DFT results

Mo$_2$NbN$_3$ [No. 164] by PBEsol → energy of formation -0.56 eV/atom
ZrWC$_2$ [No. 123], in the unit cell of ZrTaC$_2$ by PBEsol → density of states at the Fermi level 0.378 states/eV per atom, mean Fermi velocity 7.163 10⁵ m/s, shear modulus (Hill average) 184.1 GPa, Young's modulus (Hill average) 446.6 GPa, elastic constant C11 485.6 GPa, elastic constant C12 197.5 GPa
Al$_2$B$_4$N$_5$As [No. 8] by rev-vdW-DF2 (remark: doubtful: the cells may differ in a second way, such as a distortion that only some of them made, so their differences needn't come from the stated change) → volume 9.4 Å³/atom
OsRuAl$_4$ [No. 12], [010]–[100] shear strain: +3.6% by PET-MAD-S 1.6 (machine-learned potential) → energy relative to the unstrained cell 8.851 meV/atom, shear stress 5.804 GPa
cubic perovskite SrCoO3 [Pm-3m], -3% biaxial strain in the (001) plane, other dimensions held by PBEsol → mean distance to the nearest neighbour 1.995 Å, shortest distance from O to its first shell of neighbours 1.832 Å, longest distance from O to its first shell of neighbours 1.888 Å
ScGaN$_2$ [No. 156], at a pressure of 5 GPa by PBEsol → computed smallest direct gap 2.373 eV
ZrN [No. 194], under biaxial strain of -0.5% in the (0001) plane by CHGNet 0.3.0 (machine-learned potential) → volume 12.2 Å³/atom; vs experiment: unstrained ZrN (Fm-3m): volume 11.99 Å³/atom (diffraction)
CuBiSe$_2$ [No. 59], under biaxial strain of +1.6% in the (010) plane by PBE+D3(BJ) (remark: doubtful) → strain normal to the (010) plane -1.833 %
V2Nb3CN4 [Immm] by PBEsol → density 7.577 g/cm³, mean distance to the nearest neighbour 2.108 Å, lattice constant a 3.013 Å, lattice constant b 4.277 Å, lattice constant c 15.26 Å, mean distance from the V site to its 6 nearest neighbours 2.114 Å
LiC [No. 225] by PBEsol → density of states within about 0.2 eV of the Fermi level 0.557 states/eV per atom, mean Fermi velocity 5.555 10⁵ m/s, energy relative to the Immm structure 1949 meV/atom
rhombohedral Sb [No. 166], +0.75% axial strain in the [0001] direction by PBE+SOC (remark: doubtful: the k-mesh, or the interpolation on it, may be too coarse) → density of states within about 0.2 eV of the Fermi level 0.064 states/eV per atom
TiCo$_6$Ge$_6$ [No. 191], +2% biaxial (11$\bar{2}$0) strain at constant perpendicular cell length by PBEsol → mean distance to the nearest neighbour 2.456 Å, shortest distance from Ge to its first shell of neighbours 2.416 Å, longest distance from Ge to its first shell of neighbours 2.607 Å
CsSnClIBr [No. 123], +1.2% axial strain in the [100] direction by PET-OMAD-S (machine-learned potential) → volume 39.4 Å³/atom
PtSSe [No. 164], P$\bar{3}$m1-ordered, unlike-pair fraction 25% by r2SCAN+D3(BJ) (remark: doubtful) → density of states within about 0.4 eV of the Fermi level 0.152 states/eV per atom
HfTiO$_4$ [No. 47], under biaxial strain of -2% in the (001) plane by PBEsol → energy relative to the unstrained cell 18.38 meV/atom, mean in-plane stress, positive in tension -13.08 GPa
GeSn3O8 [R3m] by PBEsol → density 2.894 g/cm³, mean distance to the nearest neighbour 1.832 Å, lattice constant a 6.072 Å, lattice constant c 30.01 Å, mean distance from the Sn site to its 4 nearest neighbours 1.909 Å
rock-salt LiF by LDA → computed band gap 9.29 eV; vs experiment: band gap 13.6 eV (NaCl structure)
rhombohedral Sb$_2$Se$_3$ by optB88-vdW → lowest optical phonon at the zone centre (negative if imaginary) 50.49 cm⁻¹
Cs$_2$PtC$_2$ [No. 164], under biaxial strain of -2.25% in the (10$\bar{1}$0) plane by r2SCAN → volume 28.8 Å³/atom; vs experiment: unstrained Cs2PtC2 (P-3m1): volume 28.71 Å³/atom (diffraction)
LaTiSi2 [Pmn21], +1% biaxial strain in the (001) plane, other dimensions held by PBE → density of states within about 0.2 eV of the Fermi level 0.711 states/eV per atom, energy relative to the unstrained cell 2.701 meV/atom, mean in-plane stress, positive in tension 2.271 GPa
Li4NCl [R-3m], -3% biaxial strain in the (0001) plane by GLLB-SC → computed band gap 3.97 eV
PtNiGeSi [P4mm] by PBE → energy of formation -0.36 eV/atom
SbVS$_4$ [No. 156] by LDA (remark: doubtful: it includes the strain energy of another functional's geometry) → energy of formation -0.51 eV/atom
wurtzite CdSe, +2% axial strain in the [0001] direction by PBE → volume 30.3 Å³/atom; vs experiment: unstrained CdSe (P63mc): volume 28.05 Å³/atom (diffraction)